cotunnite-type strontium hydride by r2SCAN+D4 -> ΔH_f -0.71 eV per atom [experiment: formation enthalpy -177 kJ/mol (α, PbCl2 type, 298 K)]
ZnLa2BaO5 (I4/mcm) by r2SCAN meta-GGA -> ΔH_f -3.07 eV per atom
C15 Pt2Ce by HSE06 hybrid DFT -> ΔH_f -1.23 eV per atom
CrSc3O6 (R-3) by revPBE+D3 -> ΔH_f -3.13 eV per atom
Mn2O3 (Pbca) by PBE+U -> ΔH_f -1.95 eV per atom [experiment: formation enthalpy -958 kJ/mol (orthorhombic)]
Ba2YCu4O8 (Cmmm) by DFT (PBE) -> ΔH_f -1.67 eV per atom
HfRh (Pm-3m) by BEEF-vdW -> ΔH_f -0.84 eV per atom [experiment: formation enthalpy -192 kJ/mol (give or take 0.023)]
Nb2Mn4O9 (P-3c1) by r2SCANh -> ΔH_f -2.51 eV per atom
hexagonal Laves phase Fe2Nb by r2SCAN-L -> ΔH_f -0.12 eV per atom [experiment: formation enthalpy -40.8 kJ/mol (C14 Laves (MgZn2 type), drop solution calorimetry)]
B20 MnSi (P213) by RPBE -> ΔH_f -0.42 eV per atom [experiment: formation enthalpy -14.48 kcal/mol (298 K)]
chalcopyrite cadmium tin arsenide by vdW-DF-cx -> ΔH_f -0.07 eV per atom [experiment: formation enthalpy -60.7 kJ/mol]
olivine-type Mg2GeSe4 by revTPSS -> ΔH_f -0.93 eV per atom
antimony trifluoride (SbF3) (Ama2) by DFT (PBEsol) -> ΔH_f -2.31 eV per atom [experiment: formation enthalpy -915.5 kJ/mol (orthorhombic, 298 K)]
rock-salt RbI (Fm-3m) by PET-MAD (a learned potential that was trained on r2SCAN), at its own relaxed structure and not DFT's -> ΔH_f -1.74 eV per atom [experiment: formation enthalpy -334 kJ/mol, or -1.73 eV/atom (cubic, 298 K)]
Fe3Y (R-3m) by revTPSS -> ΔH_f 0.01 eV per atom
hexagonal sodium antimonide (P63/mmc) by DFT (PBE) -> ΔH_f -0.44 eV per atom [experiment: formation enthalpy -47.2 kcal/mol (Na3Bi type, 298 K)]
monoclinic copper germanium sulfide (Cc) by rVV10 -> ΔH_f -0.36 eV per atom [experiment: formation enthalpy -213.7 kJ/mol, or -0.3691 eV/atom (298 K, EMF)]
delafossite AgInO2 (R-3m) by optB86b-vdW -> ΔH_f -1.15 eV per atom
zinc-blende BeSe (F-43m) by r2SCANh -> ΔH_f -0.97 eV per atom
zincblende magnesium sulfide by vdW-DF-cx -> ΔH_f -1.47 eV per atom [experiment: MgS (Fm-3m): formation enthalpy -347 kJ/mol, or -1.8 eV/atom (298 K)]
chiolite Al3Na5F14 by DFT (PBEsol) -> ΔH_f -3.25 eV per atom [experiment: formation enthalpy -7581.4 kJ/mol (chiolite, single crystal, 298.15 K, solid-electrolyte emf)]
V5Ge3 (I4/mcm) by LAK -> ΔH_f -0.37 eV per atom [experiment: formation enthalpy -331.8 kJ/mol (tetragonal, 298 K)]
magnesium tantalate (MgTa2O6) (P42/mnm) by DFT (PBE) -> ΔH_f -2.86 eV per atom
Au2Sc (I4/mmm) by revPBE -> ΔH_f -0.81 eV per atom [experiment: formation enthalpy -250.2 kJ/mol (high-temperature direct synthesis calorimetry)]
green phase CuTm2BaO5 by r2SCANh -> ΔH_f -3.09 eV per atom
1:2 ordered perovskite barium magnesium tantalate by r2SCAN meta-GGA -> ΔH_f -3.31 eV per atom
3C-silicon carbide by r2SCAN-L -> ΔH_f -0.23 eV per atom [experiment: formation enthalpy -65.3 kJ/mol (cubic, beta, 298.15 K)]
iridium(III) sulfide (Ir2S3) (Pbcn) by revPBE -> ΔH_f -0.28 eV per atom [experiment: formation enthalpy -0.485 eV/atom]
Th2Cu3K3S7 (Cmcm) by DFT (PBE) -> ΔH_f -1.34 eV per atom
hexagonal Laves phase Mg2Ca by MS2 -> ΔH_f -0.12 eV per atom [experiment: formation enthalpy -42 kJ/mol (C14 Laves)]
cubic aluminum antimonide by r2SCAN, corrected for spin-orbit coupling -> ΔH_f -0.27 eV per atom [experiment: formation enthalpy -50.2 kJ/mol, or -0.26 eV/atom (zincblende, 300 K)]
spinel ZnCr2S4 (Fd-3m) by r2SCAN meta-GGA -> ΔH_f -1.07 eV per atom